{"compound": "La5Ni2Au5", "space_group": "C2/m", "method": "r2SCAN", "mean atomic volume [Å^3/atom]": 24.7}
{"compound": "C12H8MnN4S2", "space_group": "C2/c", "method": "r2SCAN+rVV10", "mean atomic volume [Å^3/atom]": 11.6}
{"compound": "MgPd4Ga2Al", "space_group": "R-3m", "method": "r2SCAN", "mean atomic volume [Å^3/atom]": 14.7}
{"compound": "Zr2MnZn3", "space_group": "R-3m", "method": "r2SCAN", "mean atomic volume [Å^3/atom]": 16.7}
{"compound": "Sr8Co8O23", "space_group": "Fmm2", "method": "r2SCAN+U", "mean atomic volume [Å^3/atom]": 11.7}
{"compound": "Fr2GaF5", "space_group": "P4/mmm", "method": "r2SCAN", "mean atomic volume [Å^3/atom]": 22.9}
{"compound": "K2TiW3O12", "space_group": "R-3m", "method": "r2SCAN", "mean atomic volume [Å^3/atom]": 14.9}
{"compound": "PtTi3Se6", "space_group": "R-3", "method": "r2SCAN", "mean atomic volume [Å^3/atom]": 20.4}
{"compound": "Tl2ThSe3", "space_group": "C2/m", "method": "r2SCAN+rVV10", "mean atomic volume [Å^3/atom]": 31.4}
{"compound": "Ni12Zn3Ga", "space_group": "P4/mmm", "method": "r2SCAN", "mean atomic volume [Å^3/atom]": 11.0}
{"compound": "BSeCl", "space_group": "C2/m", "method": "r2SCAN+rVV10", "mean atomic volume [Å^3/atom]": 23.9}
{"compound": "MgPt3Cu2", "space_group": "Cmmm", "method": "r2SCAN", "mean atomic volume [Å^3/atom]": 14.1}
{"compound": "Rb2Ta3Cl9", "space_group": "C2/m", "method": "r2SCAN+rVV10", "mean atomic volume [Å^3/atom]": 26.0}
{"compound": "Zn2TcBr8", "space_group": "C2/m", "method": "r2SCAN+rVV10", "mean atomic volume [Å^3/atom]": 28.9}
{"compound": "Sr2Ti6O11N2", "space_group": "Cm", "method": "r2SCAN", "mean atomic volume [Å^3/atom]": 12.5}
{"compound": "InAlCrF6", "space_group": "C2", "method": "r2SCAN+U", "mean atomic volume [Å^3/atom]": 16.0}
{"compound": "Ca2AgZn2P3", "space_group": "P63/mmc", "method": "r2SCAN", "mean atomic volume [Å^3/atom]": 19.9}
{"compound": "SrRhCd2", "space_group": "Cmcm", "method": "r2SCAN", "mean atomic volume [Å^3/atom]": 23.6}
{"compound": "AlGe", "space_group": "Cm", "method": "r2SCAN", "mean atomic volume [Å^3/atom]": 20.1}
{"compound": "Mg2Pd2Au7", "space_group": "Immm", "method": "r2SCAN", "mean atomic volume [Å^3/atom]": 17.7}
{"compound": "RhPd2Al4", "space_group": "Cmmm", "method": "r2SCAN", "mean atomic volume [Å^3/atom]": 15.2}
{"compound": "Cs3Pr2ScSe6", "space_group": "C2/m", "method": "r2SCAN+rVV10", "mean atomic volume [Å^3/atom]": 32.8}
{"compound": "La3Au3Zn", "space_group": "C2/m", "method": "r2SCAN", "mean atomic volume [Å^3/atom]": 25.9}
{"compound": "BiPaV2O8", "space_group": "I-4m2", "method": "r2SCAN", "mean atomic volume [Å^3/atom]": 13.9}
{"compound": "Li2SrThF8", "space_group": "I-4", "method": "r2SCAN", "mean atomic volume [Å^3/atom]": 13.5}
{"compound": "DyErAg2O4", "space_group": "P-3m1", "method": "r2SCAN", "mean atomic volume [Å^3/atom]": 16.2}
{"compound": "Pd5Ga3", "space_group": "Cmmm", "method": "r2SCAN", "mean atomic volume [Å^3/atom]": 14.6, "experiment": "Pd5Ga3 (Pbam): volume = 14.35 Å³/atom (diffraction)"}
{"compound": "Y2CuAu3Al4", "space_group": "P-4m2", "method": "r2SCAN", "mean atomic volume [Å^3/atom]": 18.9}
{"compound": "CuAg2Au8", "space_group": "C2/m", "method": "r2SCAN", "mean atomic volume [Å^3/atom]": 17.0}
{"compound": "Sr6Sb2N", "space_group": "P21/c", "method": "r2SCAN+rVV10", "mean atomic volume [Å^3/atom]": 32.3}
{"compound": "C6H7Cl2N", "space_group": "P-1", "method": "r2SCAN+rVV10", "mean atomic volume [Å^3/atom]": 10.4, "experiment": "volume = 10.85 Å³/atom (133 K, diffraction)"}
{"compound": "VO(PO4)", "space_group": "P4/nmm", "method": "r2SCAN+rVV10", "mean atomic volume [Å^3/atom]": 11.4, "experiment": "VO(PO4) (Pnma): volume = 11.87 Å³/atom (diffraction)"}